Simulation summary

compound & symmetry & system & experiment & theory & remark & result \\
\hline
PbCd4Se5 & Imm2 & (100) surface, 6.6 Å film & - & PBE & - & ionization energy 5.19 eV \\
cubic Fe$_3$Al (triiron aluminide) & Fm$\bar{3}$m, no. 225 & neutral V$_\text{Al}$, 32-atom cell, Fe-rich & - & MACE-MPA-0 (machine-learned potential) & - & formation energy 1.99 eV \\
CuPt-ordered InGaAs$_2$(11$\bar{2}$0) & - & 6.2 Å film & - & PET-OMat-S (machine-learned potential) & - & surface energy per unit area 0.49 J m-2 \\
monoclinic Mg$_2$Ge$_3$O$_8$ & C2/m, no. 12 & - & - & MACE-MPA-0+D3(BJ) (machine-learned potential) & - & lowest Γ-point phonon frequency excluding acoustic modes (imaginary reported as negative) 160.0 cm⁻¹ \\
NiAs-type SnCu & P6$_3$/mmc, no. 194 & neutral Sn$_\text{Cu}$, 32-atom cell, Cu-rich & - & MACE-MPA-0 (machine-learned potential) & - & formation energy 0.82 eV \\
cubic Si$_7$Ge & P$\bar{4}$3m, no. 215 & neutral V$_\text{Si}$ (next to 4 Si), 32-atom cell & - & r2SCAN & - & average outward movement of the atoms coordinating the defect site -0.269 Å; displacement d$_{max}$ of the most displaced host atom 0.428 Å \\
epsilon-indium monoselenide & - & 2D sheet, 3 layers & InSe (layered, R3m): electron affinity = 4.45 eV (few layers) & vdW-DF2 & - & EA 4.87 eV \\
tetragonal Ti$_4$O$_5$(100) & I4/m, no. 87 & 6.6 Å film & - & PBE & - & mean nearest-neighbor separation 1.982 Å; vertical distance between the film's topmost and bottommost nuclei 5.919 Å; separation of the closest pair of atoms 1.902 Å \\
wurtzite AlAs & P63mc & (11-20) surface, 8.0 Å film & AlAs (zincblende, F-43m): electron affinity = 3.5 eV (298 K) & r2SCAN & - & EA 3.82 eV \\
monoclinic Ga$_3$AlO$_6$ & Cm, no. 8 & neutral V$_\text{Al}$, 40-atom cell, from the pure elements & - & r2SCAN & doubtful: it includes the strain energy of another functional's geometry & formation energy 12.83 eV \\
hexagonal molybdenum phosphide & - & under -0.8% of biaxial strain in the (0001) plane & - & PBE & - & average DOS within approximately ±0.4 eV of the Fermi level 0.392 states/eV per atom \\
Ba3N & P63/mcm & Sr substituting for Ba, 1 in 18 & - & PBEsol & - & substitutional energy -0.03 eV \\